{"formula": "w-AlN", "case": "N monovacancy complexed with a Li atom occupying an Al lattice site, charge 0, spin 1/2, about Cs symmetry, nucleus: Al with 4 N at 1.86 to 1.91 Å, 3.0 Å from the atom with the most spin, mean of 2 alike", "xc": "DD-PBE0 on HSE06 geometries", "quadrupole coupling constant CQ(²⁷Al) [MHz]": -3.31, "integrated spin magnetization in the atom's Voronoi volume [electrons]": 0.004}
{"formula": "non-crystalline In-Ga oxide of metal composition In:Ga = 2:1", "case": "Ga atom (bonded to 5 O at 1.86 to 2.06 Å), quenched structure 5, no defects", "xc": "r2SCAN meta-GGA", "remark": "such values missed their lab check; a learned potential made the glass", "C_Q(⁷¹Ga) [MHz]": 12.9, "electric field gradient asymmetry parameter": 0.74}
{"formula": "beta-Ga2O3", "case": "Fe atom occupying a Ga lattice site complexed with a Cl atom occupying an O lattice site, charge +1, spin 5/2, on the O site with 3 Ga at a mean 1.91 Å and the Ga site with 6 O at a mean 2.00 Å, about C1 symmetry, nucleus: O with 3 Ga at 1.87 to 2.13 Å and 1 Fe at 1.94 Å, 1.94 Å from the atom with the most spin", "xc": "HSE06 hybrid DFT", "¹⁷O principal hyperfine coupling constant (smallest in magnitude) [MHz]": -7.89, "principal component of A(¹⁷O) with the second-largest magnitude [MHz]": -8.64, "¹⁷O HFC principal value Aii (greatest in magnitude) [MHz]": -17.9, "core contribution to the ¹⁷O Fermi contact term [MHz]": 3.62}
{"formula": "Ru(0001)-p(2×2)-O (θ = 1/4, hcp sites)", "case": "C atom (bonded to 2 H, N and C; C-N 1.46 Å, C-C 1.53 Å; one of 3 alike) of intact adsorbed Hf(NEtMe)4, at a coverage of 0.57/nm²", "xc": "RPBE ΔSCF on r²SCAN+rVV10 geometries", "remark": "its lab check passed, but had no case like this; the hole is probably overscreened in this small cell; a charge-transfer final state, so the main line may lie higher", "C 1s core-level binding energy (CLBE, Fermi-level reference, aligned to one measured peak) [eV]": 286.12}
{"formula": "N on Si's site near the interface of SiO2 on Si(001) (model 2)", "case": "at a depth of 0.8 Å in amorphous SiO2 from interface 1", "xc": "HISS", "remark": "one site in one model; shallow levels aren't counted; includes a wider rearrangement of the stack; its rebonding leaves an atom further out short of a bond; its depth differs with its charge", "energetically favored charge state with EF at the VBM of silicon [e]": 1, "defect charge state with the Fermi level at the Si conduction band edge [e]": -1}
{"formula": "monoclinic ZrO2", "sg": "P21/c", "case": "As on Zr's site, net spin 1 μB at charge 0 and 0 μB at charge -1", "xc": "r²SCAN + one-dimensional multiphonon theory with HSE06 coupling", "remark": "one charge is never the lowest (negative U); the host also self-traps holes; from an extrapolated curve; other routes probably dominate; near or past the s-wave limit, so it only shows fast capture; such values missed their lab check badly, and real capture can be far faster", "direct MPE hole capture cross section at 300 K (initial charge -1) [cm²]": 4.1e-14}
{"formula": "fluorinated m-HfO2(001) with 7.6 bridging F/nm²", "case": "N atom (bonded to H and 2 C, and to Hf of the surface; donating an H bond to O) of intact adsorbed HNMe2, at a coverage of 0.95/nm²", "xc": "r²SCAN+rVV10", "remark": "one of several forms of this termination; the surface is metastable, as it has a lower form", "interatomic distance between bonded N and H atoms [Å]": 1.02, "d_min(N–C) [Å]": 1.47, "longest N–C bond length [Å]": 1.48, "bond length between adsorbate N and surface Hf [Å]": 2.35, "H···O distance of the donated hydrogen bond [Å]": 2.12, "height h above the top non-H atom of the adsorbate-free slab [Å]": 1.1}
{"formula": "WC", "sg": "P-6m2", "case": "Sb migration by the interstitial mechanism", "xc": "r2SCAN meta-GGA", "remark": "not checked against measurements", "activation energy for migration within the (001) plane [eV]": 4.26, "upper bound on the migration barrier for three-dimensional diffusion [eV]": 5.92, "dissolution energy of Sb at the rate-limiting saddle point (reference: bulk antimony) [eV]": 17.48}
{"formula": "the gas-phase dissociative ionization e⁻ + CHF2CF2CHF2 → CHF2CF2CHF + F⁺ + 2 e⁻", "case": "parent molecule: 1,1,2,2,3,3-hexafluoropropane", "xc": "CCSD(T)//ωB97X-D3(BJ)", "thermodynamic threshold (T = 0 K) [eV]": 22.34}
{"formula": "the aqueous cleavage of the Si-Si bond of Si(SiH3)F2-SiH3 (a cluster model of silicon) by F⁻", "case": "2 further explicit waters, etchant at 1 mol/L, associative path", "xc": "LC-ωPBE-D3(BJ)/SMD//B3LYP-D4", "remark": "this method missed its lab check", "overall free-energy barrier ΔG‡ (25 °C, largest climb from the reactants or any earlier minimum) [kJ mol⁻¹]": 77.5, "base-10 logarithm of the per-bond Eyring rate in s⁻¹ at 25 °C and an etchant concentration of 1 mol L⁻¹": -0.8}
{"formula": "reaction Al(N(CH3)2)2(Me-amd)* → Al(N(CH3)2)2* + Me-amd* on Al/Cu-terminated θ-CuAl2(101)", "case": "Me-amd: N,N'-dimethylacetamidinate", "xc": "rev-vdW-DF2", "remark": "the surface itself rearranges", "aluminum-nitrogen distance in the activated complex (bond being broken) [Å]": 2.57, "rigid-slab imaginary frequency at the first-order saddle point, given as a positive number [cm⁻¹]": 106, "total net Bader charge of the adsorbed species in the TS geometry [e]": -0.58, "ΔE_ZPE‡ for the forward reaction [eV]": -0.08}
{"formula": "Ta3B4", "sg": "Immm, No. 71", "xc": "RPBE", "cell length a [Å]": 3.1576, "b-axis lattice constant [Å]": 3.3176, "c lattice constant [Å]": 14.1268, "measured": "a = 3.133 Å (on the paper's own axes)"}